Calculated properties

Mn₂FeSi [Fm3̄m]
functional: SevenNet-l3i5 (machine-learned potential)
remark: not the ground state
V/N: 11.0 Å³ per atom

zinc-blende CdTe [F-43m], -2.4% uniaxial strain along [111]
functional: DFT (r2SCAN)
V/N: 34.9 Å³ per atom
experimental value: unstrained CdTe (F-43m): volume 34.01 Å³/atom (diffraction)

Hf₂NbN₃ [I4/mmm]
functional: DFT (PBE)
V/N: 11.5 Å³ per atom

InYSc2N4 [Pmm2]
functional: DFT (PBE)
V/N: 14.9 Å³ per atom

NaBaZrBiO₆ [F4̄3m]
functional: PET-OMat-S (machine-learned potential)
V/N: 15.0 Å³ per atom

Li₂CaSrH₆ [P4/mmm]
functional: DFT (PBE)
V/N: 10.3 Å³ per atom

In₃As₂Sb [P3m1]
functional: DFT (PBEsol)
V/N: 30.3 Å³ per atom

ZrSnO4 [Cmmm], -3% biaxial strain in the (010) plane
functional: DFT (PBEsol)
V/N: 11.9 Å³ per atom